Computed values

Task: estimate the hybrid DFT (HSE06) result for C₂O₅Sr [C2].
Answer: magnetic moment 0.00 Bohr magnetons per atom

Q: What does DFT (r2SCAN) give for Gd₃Os [Pnma]?
A: The mean atomic volume is 27.4 Å³ per atom.

Task: estimate the r²SCAN+rVV10 result for BrCu₂GaS₂ [I-4m2].
Answer: mean atomic volume 19.6 Å³ per atom

Task: estimate the r²SCAN+U result for Ba₄MnNbO₉ [P2].
Answer: mean atomic volume 16.3 Å³ per atom

Task: estimate the hybrid DFT (HSE06) result for AsCsS₂Sc₂ [P-3m1].
Answer: calculated energy band gap 0.81 eV

Q: What does r²SCAN+U+rVV10 give for RbCoO2 [I-42d]?
A: The largest local moment is 2.73 μB, the saturation magnetization is 0.00 T and the lowest energy among non-FM spin configurations, referenced to FM is -307 meV per magnetic atom.

Q: What does r²SCAN+rVV10 give for potassium hydrogen sulfate [P1]?
A: The formation enthalpy is -1.70 eV per atom.
In the lab, KHSO4 (Pbca) shows a formation enthalpy of -1160.6 kJ/mol (298.15 K).

Task: estimate the DFT (r2SCAN) result for B₂LaO₆Ti [R-3].
Answer: bulk modulus K 149 GPa

Q: What does hybrid DFT (HSE06) give for F₆HfSr [Fm-3m]?
A: The magnetic moment is 0.00 Bohr magnetons per atom.

Q: What does r²SCAN+rVV10 give for YC7I2 [C2/m]?
A: The mean atomic volume is 17.2 Å³ per atom.

Task: estimate the hybrid DFT (HSE06) result for Cu₂O₂Pb [C2/c].
Answer: calculated energy band gap 1.49 eV
Measurements on it find a band gap of 1.7 eV (powder, optical measurement).

Q: What does DFT (r2SCAN) give for cryolite-type F₆LuNa₃?
A: The magnetic moment is 0.00 Bohr magnetons per atom.

Q: What does r²SCAN+U give for F₆NiTi [R-3]?
A: The formation enthalpy is -3.15 eV per atom.

Q: What does r²SCAN+U give for NaNi2O4 [P21/m]?
A: The mean atomic volume is 11.0 Å³ per atom.

Task: estimate the r²SCAN+rVV10 result for Ga₂₅Ge₂₃RbTe₂₄ [R3].
Answer: mean atomic volume 30.6 Å³ per atom

Q: What does DFT (PBE) give for ErOs2Si2 [I4/mmm]?
A: The mean atomic volume is 16.7 Å³ per atom.
Experiment gives it a volume of 16.31 Å³/atom (diffraction).